When K2Zr4O3N3 (space group P-3m1) is calculated with DFT-r2SCAN, the compression modulus is 142 GPa.
When Be1 Ca2 O6 W1 (space group Fm-3m, cubic) is calculated with DFT-r2SCAN, the compression modulus is 173 GPa.
When O9 Sb2 Sr1 Ta2 (space group R32, rhombohedral) is calculated with DFT-HSE06, the theoretical direct gap Eg^dir is 4.46 eV and the theoretical energy gap including spin-orbit interaction is 4.10 eV.
When an Al2 Ca3 Y3(100) slab (space group Im-3m, cubic) is calculated with DFT-r2SCAN, the γ_surf is 0.85 J/m².
When a V1 W4(107) slab (space group I4/mmm, tetragonal) is calculated with DFT-r2SCAN, the γ_surf is 3.73 J/m².
We ran r2SCAN+rVV10 on Cs1 In5 Ni3 (space group P6/mmm, hexagonal) and found that its ρ is 6.41 g/cc, its formation energy ΔEcp relative to the most competing phases is 50 meV per atom, its cohesion energy is 3.39 eV per atom and its density of states at the Fermi level is 0.31 per eV per atom.
When an Al2 Ge2 La1(01-11) slab (space group P-3m1, trigonal) is calculated with DFT-r2SCAN, the work function Φ is 3.33 eV.
When Al1 Ni2 Sn2 (space group P-3m1, trigonal) is calculated with DFT-PBEsol, the E_f is -0.25 eV per atom.
We ran r2SCAN+rVV10 on Ag2 S2 Se1 Sn1 (space group Cmc2₁, orthorhombic) and found that its net magnetic moment μ is 0.00 μB/atom.
When Ga3 I2 Pb1 Te3 (space group P3m1, trigonal) is calculated with r2SCAN+rVV10, the modulus of elasticity in shear is 13 GPa and the Young's modulus of elasticity is 33 GPa.
When Ba1 Pd2 Zn9 (space group I4₁/amd, tetragonal) is calculated with DFT-r2SCAN, the average energy of a set of vacancies is 0.90 eV.
When the (0001) surface of TaRu7 (space group P-6m2) is calculated with DFT-r2SCAN, the γ_surf is 2.60 J/m².
When a Cs2 O7 Sc4(001) slab (space group Cmc2₁, orthorhombic) is calculated with r2SCAN+rVV10, the γ_surf is 0.45 J/m².
When a Bi1 Cl4 Cu1(101) slab (space group I4₁/a, tetragonal) (slab: large) is calculated with the study of adsorption in HSE06 (starting from r2SCAN's structures), the HSE06 adsorption energy of CO is -0.62 eV.
We ran vdW-DF-cx on strontium bromide iodide (space group P-3m1, trigonal) and found that its ρ is 4.00 g/cc and its formation energy ΔEcp relative to the most competing phases is 75 meV per atom.
We ran DFT-r2SCAN on Cu5Sb4Te5 (space group Imm2) and found that its theoretical band gap is 0.00 eV.
When Ni16 O32 Po1 Si7 (space group P-43m, cubic) is calculated with r2SCAN+U, the average volume per atom is 9.7 A^3/atom.
When Ca1 Sc2 Te4 (space group P2/m, monoclinic) is calculated with r2SCAN+rVV10, the theoretical band gap is 0.44 eV.
When a neutral O vacancy in Y2ScO4 (space group Cmc21) is calculated with DFT-r2SCAN, the total magnetic moment change ΔM upon vacancy formation is 0.00 μB.
When Al4 Au2 Ti3 (space group I4/mmm, tetragonal) is calculated with DFT-r2SCAN, the net magnetic moment μ is 0.00 μB/atom.
When NaY11C6 (space group Cm) is calculated with DFT-r2SCAN, the average volume per atom is 23.4 A^3/atom.
When Lu1 O2 Tl1 (space group R-3m, rhombohedral) is calculated with r2SCAN+rVV10, the modulus of elasticity in shear is 47 GPa and the Young's modulus of elasticity is 122 GPa.
We ran BEEF-vdW on L12 ErPt₃ (compare: elements) and found that its BEEF-vdW formation energy is -1.058 eV per atom and its formation energy uncertainty from the BEEF-vdW ensemble is 0.088 eV per atom. In experiments on it, the formation enthalpy is -374.4 kJ/mol (powder, direct synthesis calorimetry).
When B2 Cd7 F8 S6 (space group P-4, tetragonal) is calculated with r2SCAN+rVV10, the E_f is -1.74 eV per atom.